First-principles data

When Si7C6Ge in R3m (at 1.5 GPa) is calculated with rev-vdW-DF2, the lattice constant a is 3.059 Å, the lattice constant c is 61.47 Å, the density is 3.412 g/cm³, the mean distance to the nearest neighbour is 1.924 Å, the shortest distance from Ge to its first shell of neighbours is 2.501 Å and the longest distance from Ge to its first shell of neighbours is 2.501 Å.
When HfTi₅N₆ in #2 (+1.2% equibiaxial strain in (100)) is calculated with DFT-r2SCAN, the lattice constant a is 3.073 Å, the lattice constant b is 6.142 Å, the lattice constant c is 6.771 Å, the density is 6.888 g/cm³, the mean distance to the nearest neighbour is 2.097 Å and the shortest distance from Hf to its first shell of neighbours is 2.168 Å.
When AgCuS in Cmcm is calculated with DFT-PBEsol, the lattice constant a is 3.916 Å, the lattice constant b is 6.753 Å, the lattice constant c is 8.056 Å, the density is 6.343 g/cm³ and the mean distance to the nearest neighbour is 2.304 Å. As measured, it has a = 4.06, b = 6.66, c = 7.99 Å (diffraction, on the paper's own axes) and a density of 6.26 g/cm³ (stromeyerite, calculated from X-ray cell).
We ran DFT-PBE on ordered In₀.₅Ga₀.₅AlO₃ in #8 (+0.5% equibiaxial strain in (001)) and found that its lattice constant a is 12.56 Å, its lattice constant b is 3.099 Å, its lattice constant c is 5.945 Å, its density is 4.943 g/cm³, its mean distance to the nearest neighbour is 1.874 Å and its shortest distance from Ga to its first shell of neighbours is 1.936 Å.
When ordered Sc₀.₅In₀.₅N in #25 is calculated with DFT-PBEsol, the lattice constant a is 3.238 Å, the lattice constant b is 4.586 Å, the lattice constant c is 9.624 Å, the density is 6.547 g/cm³, the mean distance to the nearest neighbour is 2.251 Å and the shortest distance from N to its first shell of neighbours is 2.200 Å.
We ran DFT-PBE on Hf2Ti2CN in Pm and found that its lattice constant a is 5.192 Å, its lattice constant b is 3.208 Å, its lattice constant c is 5.197 Å, its density is 9.182 g/cm³, its mean distance to the nearest neighbour is 2.162 Å and its β of the conventional cell is 90.02 °.
When IrMoO₅ in #38 (+0.8% equibiaxial strain in (001)) is calculated with DFT-PBEsol, the lattice constant a is 3.783 Å, the lattice constant b is 3.939 Å, the lattice constant c is 12.30 Å, the density is 6.670 g/cm³, the mean distance to the nearest neighbour is 1.893 Å and the shortest distance from O to its first shell of neighbours is 1.776 Å.
We ran DFT-PBEsol on ScInGaN₃ in #44 (+2.4% equibiaxial strain in (001)) and found that its lattice constant a is 3.458 Å, its lattice constant b is 3.470 Å, its lattice constant c is 13.82 Å, its density is 5.438 g/cm³, its mean distance to the nearest neighbour is 2.055 Å and its shortest distance from Ga to its first shell of neighbours is 2.002 Å.
When Pd₃As in #82 (-2% equibiaxial strain in (001)) is calculated with DFT-r2SCAN, the lattice constant a is 9.872 Å, the lattice constant c is 4.995 Å, the density is 10.76 g/cm³, the mean distance to the nearest neighbour is 2.484 Å, the shortest distance from As to its first shell of neighbours is 2.454 Å and the longest distance from As to its first shell of neighbours is 2.652 Å. Experimentally, unstrained Pd3As (DO_e, I-4) has a = 9.986, c = 4.83 Å. Experimentally, unstrained Pd3As (Fe3P type, I-4) has a density of 10.91 g/cm³ (X-ray density).
We ran DFT-PBEsol on CoCu₃Al₃ in #44 (+2.25% equibiaxial strain in (100)) and found that its lattice constant a is 2.721 Å, its lattice constant b is 3.498 Å, its lattice constant c is 18.62 Å, its density is 6.195 g/cm³, its mean distance to the nearest neighbour is 2.501 Å and its shortest distance from Co to its first shell of neighbours is 2.422 Å.
We ran DFT-PBE on Ga₂Al₂GeO₈ in #8 (+1.6% equibiaxial strain in (001)) and found that its lattice constant a is 12.35 Å, its lattice constant b is 3.043 Å, its lattice constant c is 9.356 Å, its density is 4.566 g/cm³, its mean distance to the nearest neighbour is 1.852 Å and its shortest distance from Al to its first shell of neighbours is 1.788 Å.
When CaCeZr2O7 in Imma (-1.5% biaxial strain in the (100) plane) is calculated with DFT-PBE, the lattice constant a is 7.528 Å, the lattice constant b is 7.486 Å, the lattice constant c is 10.48 Å, the density is 5.339 g/cm³, the mean distance to the nearest neighbour is 2.127 Å and the shortest distance from Ce to its first shell of neighbours is 2.213 Å.
We ran DFT-PBE on ordered Al₀.₅Ga₀.₅As₀.₂₅P₀.₂₅Sb₀.₅ in #6 and found that its lattice constant a is 7.258 Å, its lattice constant b is 4.190 Å, its lattice constant c is 7.273 Å, its density is 4.320 g/cm³, its mean distance to the nearest neighbour is 2.495 Å and its β of the conventional cell is 109.3 °.
We ran DFT-PBEsol on Ga3AlAs4 in Cm (+1% biaxial strain in the (001) plane) and found that its lattice constant a is 13.41 Å, its lattice constant b is 4.047 Å, its lattice constant c is 6.893 Å, its density is 4.837 g/cm³, its mean distance to the nearest neighbour is 2.457 Å and its shortest distance from Ga to its first shell of neighbours is 2.455 Å.
We ran DFT-PBE on Fe₇Pd in #65 (ε_[100] = +1%, uniaxial) and found that its lattice constant a is 2.935 Å, its lattice constant b is 4.148 Å, its lattice constant c is 16.17 Å, its density is 8.391 g/cm³, its mean distance to the nearest neighbour is 2.462 Å and its shortest distance from Pd to its first shell of neighbours is 2.541 Å.
We ran DFT-r2SCAN on NbO₂ in #141 and found that its lattice constant a is 4.014 Å, its lattice constant c is 8.800 Å, its density is 5.851 g/cm³ and its mean distance to the nearest neighbour is 2.008 Å. Measurements on NbO2 (I41/a) find a density of 5.9 g/cm³ (single crystal, 293 K).
We ran DFT-PBE on HfNbZrTiO8 in I-4 (+2.4% biaxial strain in the (001) plane) and found that its lattice constant a is 5.160 Å, its lattice constant c is 10.35 Å, its density is 6.491 g/cm³, its mean distance to the nearest neighbour is 1.977 Å, its shortest distance from O to its first shell of neighbours is 1.933 Å and its longest distance from O to its first shell of neighbours is 2.277 Å.
When MgGa₂As₂ in #166 is calculated with DFT-PBE, the lattice constant a is 3.942 Å, the lattice constant c is 24.51 Å, the density is 4.737 g/cm³ and the mean distance to the nearest neighbour is 2.581 Å.
When Fe₅Co₂MnNi₂ in #123 is calculated with DFT-PBEsol, the lattice constant a is 2.850 Å, the lattice constant c is 13.48 Å, the density is 8.640 g/cm³, the mean distance to the nearest neighbour is 2.416 Å, the shortest distance from Mn to its first shell of neighbours is 2.424 Å and the longest distance from Mn to its first shell of neighbours is 2.850 Å.
We ran DFT-r2SCAN on ordered In₀.₄Ga₀.₂Al₀.₄P in #160 and found that its lattice constant a is 3.988 Å, its lattice constant c is 48.97 Å, its density is 3.753 g/cm³, its mean distance to the nearest neighbour is 2.398 Å, its shortest distance from Al to its first shell of neighbours is 2.356 Å and its longest distance from Al to its first shell of neighbours is 2.415 Å.
We ran PBE+D3(BJ) on HfCl₄ in #13 and found that its lattice constant a is 6.323 Å, its lattice constant b is 7.393 Å, its lattice constant c is 6.191 Å, its density is 3.878 g/cm³, its mean distance to the nearest neighbour is 2.385 Å and its β of the conventional cell is 108.6 °. Experimentally, HfCl4 (P2/c) has a = 6.327, b = 7.377, c = 6.2 Å (diffraction, on the paper's own axes) and a density of 3.9 g/cm³.
When Sc₃MnGe₃ in #62 is calculated with DFT-PBE, the lattice constant a is 12.03 Å, the lattice constant b is 4.005 Å and the lattice constant c is 10.61 Å.
We ran DFT-PBE on ordered Ga₀.₇₅Al₀.₂₅N in #6 (-2.25% equibiaxial strain in (001)) and found that its lattice constant a is 5.077 Å, its lattice constant b is 3.123 Å, its lattice constant c is 5.610 Å, its density is 5.454 g/cm³, its mean distance to the nearest neighbour is 1.915 Å and its shortest distance from Al to its first shell of neighbours is 1.884 Å.
We ran DFT-PBEsol on ordered TiSi₀.₅Ge₀.₅ in #187 (+2% equibiaxial strain in (112̄0)) and found that its lattice constant a is 3.502 Å, its lattice constant c is 6.595 Å, its density is 4.781 g/cm³, its mean distance to the nearest neighbour is 2.574 Å, its shortest distance from Ti to its first shell of neighbours is 2.561 Å and its longest distance from Ti to its first shell of neighbours is 2.620 Å.
We ran DFT-PBEsol on ordered Ge₀.₅Si₀.₅O₂ in #65 (ε_[100] = +1.6%, uniaxial) and found that its lattice constant a is 6.159 Å, its lattice constant b is 6.140 Å, its lattice constant c is 2.770 Å, its density is 5.222 g/cm³, its mean distance to the nearest neighbour is 1.818 Å and its shortest distance from Si to its first shell of neighbours is 1.792 Å.
When BeLu₂P₂S in #187 is calculated with DFT-r2SCAN, the lattice constant a is 4.027 Å, the lattice constant c is 10.08 Å, the density is 5.312 g/cm³ and the mean distance to the nearest neighbour is 2.358 Å.
We ran DFT-PBEsol on Fe6PtNi in P4/mmm and found that its lattice constant a is 3.896 Å, its density is 10.27 g/cm³ and its mean distance to the nearest neighbour is 2.476 Å.
We ran PBE+U on Ba₃V₄O₉ in #5 and found that its lattice constant a is 9.807 Å, its lattice constant b is 5.692 Å, its lattice constant c is 8.477 Å and its β of the conventional cell is 113.1 °.
We ran PBE+D3(BJ) on ordered W₀.₂₅Mo₀.₇₅S₁.₂₅Se₀.₇₅ in #8 (+1.6% equibiaxial strain in (100)) and found that its lattice constant a is 25.19 Å, its lattice constant b is 3.249 Å, its lattice constant c is 5.624 Å, its density is 6.431 g/cm³, its mean distance to the nearest neighbour is 2.442 Å and its shortest distance from W to its first shell of neighbours is 2.407 Å.
When AgCo4InS8 in F-43m (at 4 GPa) is calculated with DFT-PBE, the lattice constant a is 9.730 Å, the density is 5.155 g/cm³, the mean distance to the nearest neighbour is 2.275 Å and the mean distance from the Ag site to its 4 nearest neighbours is 2.436 Å.
When TaNbP2 in Pc is calculated with DFT-PBEsol, the lattice constant a is 4.690 Å, the lattice constant b is 4.690 Å, the lattice constant c is 6.113 Å, the density is 8.980 g/cm³, the mean distance to the nearest neighbour is 2.514 Å and the β of the conventional cell is 112.6 °.
When W₂CoC₂ in #127 is calculated with DFT-PBE, the lattice constant a is 5.277 Å and the lattice constant c is 3.667 Å.